Computed values

formula  symmetry  system  method  remark  result  experiment
hcp Cd (10-10)  P6_3/mmc  thickness t = 10.2 Å  PBE+D3  doubtful  surface energy 0.6 J/m2  Cd (phase not stated): mean surface energy = 0.67 J/m² (573 K)
AlIn3O6  R3  neutral V_{In} (site 2 of 3), 40 atoms per supercell  PBE  -  net spin magnetisation per cell 3 μ_B; largest atomic spin magnetic moment 0.414 μ_B  -
AgN4Sc2Ti  P-6m2  neutral Ti_{Ag}, 32 atoms per supercell  PBEsol  -  average outward movement of the atoms coordinating the defect site -0.225 Å; largest displacement of a host atom 0.230 Å  -
BaSn5  P6/mmm  (11-20) surface, 10.7 Å film  r2SCAN+rVV10  doubtful: it includes the strain energy of another functional's geometry  surface energy 0.5 J/m2  -
Be5CdO6  Cm  -  PBE  -  unit-cell edge length a 15.50 Å; unit-cell parameter b 2.806 Å; lattice constant c 4.643 Å; crystallographic density Dx 4.168 g/cm^3; mean NN distance 1.679 Å; mean nearest-neighbour (NN) distance of cadmium for a coordination number of 4 2.132 Å  -
BaCd2P2  P-3m1  (10-11) surface, 6.9 Å film  PBE+D4  -  VBM depth below vacuum 3.5 eV  -
InAl2P3  Imm2  (010) surface, 17.8 Å film  PBE+D3(BJ)  -  electron affinity (EA) 4.5 eV  -
AsSb  R3m  -  LDA  -  atomic volume 25 Å³/atom  AsSb (R-3m): volume = 25.35 Å³/atom (diffraction)
Sn2Ge3Si7  P3m1  Sb substituting for Sn (next to 4 Si), 1 in 6  vdW-DF2  -  DOS within ~0.4 eV of EF 0.198 states/eV per atom  -
MgTe2Zn (11-20)  P3m1  thickness t = 6.7 Å  r2SCAN+rVV10  doubtful: it includes the strain energy of another functional's geometry  surface energy 0.4 J/m2  -
M'-YTaO4  P2/c  -  PBE  -  unit-cell edge length a 5.148 Å; unit-cell parameter b 5.540 Å; lattice constant c 5.335 Å  a = 5.109, c = 5.296 Å (powder, synchrotron X-ray diffraction, on the paper's own axes)
PtSiSr  P2_13  La_{Sr}, 1/8 substitution  PET-OMat-S (machine-learned potential)  -  substitutional energy -0.4 eV  -
AsCuSiZr (100)  P4/nmm  thickness t = 3.6 Å  PBEsol  -  surface energy 1.7 J/m2  -
NiFe  P-6m2  (11-20) surface, 4.9 Å film  PBEsol  -  DOS within ~0.2 eV of EF 0.995 states/eV per atom; spin polarisation of the electronic states near the Fermi level -67.49 %; largest atomic spin magnetic moment 2.933 μ_B  -
half-Heusler NiSbSc (110)  -  thickness t = 10.7 Å  LDA  doubtful: it includes the strain energy of another functional's geometry  surface energy 1.8 J/m2  -
STeW  P-6m2  neutral W_{Te} (site 2 of 2), 36-atom supercell, referenced to the pure elements  MACE-MPA-0 (machine-learned potential)  doubtful: it includes the strain energy of another functional's geometry  defect formation enthalpy ΔHf 3.2 eV  -
Li5Al4  P-3m1  -  PBE  doubtful: it includes the strain energy of another functional's geometry  heat of formation -0.2 eV atom⁻¹  -
AlBN2  R3m  -  r2SCAN  -  unit-cell edge length a 2.853 Å; lattice constant c 13.97 Å; crystallographic density Dx 3.330 g/cm^3; mean NN distance 1.643 Å; minimum interatomic distance 1.520 Å  -
CdMg3S4  R3m  Cu_{Cd}, (111)-oriented, in-plane biaxial strain of -1.5%, 1 of 4 sites doped  PBEsol+D3  -  largest atomic spin magnetic moment 0.357 μ_B  -
fcc Pd (111)  -  thickness t = 17.9 Å  r2SCAN+SOC  -  electron work function 5.2 eV  work function = 5.67 eV ((111) face, from a review of measurements)
2H-AlP  -  Pb_{Al}, 1/18 substitution  HSE06  -  calculated largest spacing between adjacent energy levels near the Fermi level 1.063 eV; calculated energy of the lowest unoccupied state relative to the highest occupied state 0.208 eV; largest atomic spin magnetic moment 0.128 μ_B  undoped AlP (phase not stated): band gap = 2.45 eV (approximate)
Si6Ta2W (001)  C222  thickness t = 13.1 Å  PBEsol  -  calculated VBM–CBM gap 0.0 eV  -
CoSi3Th  I4mm  As_{Si} (5-fold site), 1/15 substitution  r2SCAN  doubtful: the average over energy may be far from the value at the Fermi level itself, and can even change the other way  DOS within ~0.4 eV of EF 0.342 states/eV per atom  -
In2Ga2SSe3  P3m1  P substituting for S, 1 in 4  PBE+D3(BJ)  doubtful: the moment doesn't fit the electron count, so bands are partly filled on this k-mesh  calculated energy of the lowest unoccupied state relative to the highest occupied state 0.000 eV  -
Pd6Ge2Si  P-62m  (10-10) surface, 11.6 Å film  PBE  -  electron work function 4.6 eV  -
O5Ta2  Pmmn  Hf_{Ta}, with 12.5% hafnium  r2SCAN  doubtful: the moment doesn't fit the electron count, so bands are partly filled on this k-mesh  calculated largest spacing between adjacent energy levels near the Fermi level 2.506 eV; calculated energy of the lowest unoccupied state relative to the highest occupied state 0.000 eV  undoped O5Ta2 (phase not stated): band gap = 3.9 eV
KLaO6Ti2 (100)  I-42m  thickness t = 11.1 Å  PBEsol+U  doubtful: it includes the strain energy of another functional's geometry  surface energy 1.0 J/m2  -
BiSe2Tl (11-20)  R-3m  thickness t = 8.6 Å  PBEsol  -  electron affinity (EA) 3.7 eV  -
Ge3Ti5  P6_3/mcm  Ta_{Ti} (8-fold site), 1/20 substitution  PBEsol  -  substitutional energy 0.6 eV  -
CaBe2Ge2-type Ir2LaSi2  -  -  LDA  -  DOS within ~0.2 eV of EF 0.602 states/eV per atom  -
hcp Au  -  Cd_{Au}, 1/36 substitution  PBE  -  unit-cell edge length a 2.908 Å; lattice constant c 4.929 Å; mean distance between the dopant and its 12 nearest neighbours 2.951 Å; relative change in volume per atom 0.367 %  -
GeSi3  Pm  neutral V_{Ge} (site 3 of 3), 24 atoms per supercell  WC  doubtful: the cells may differ in a second way, such as a distortion that only some of them made, so their differences needn't come from the stated change  calculated largest spacing between adjacent energy levels near the Fermi level 0.296 eV; calculated energy of the lowest unoccupied state relative to the highest occupied state 0.296 eV  -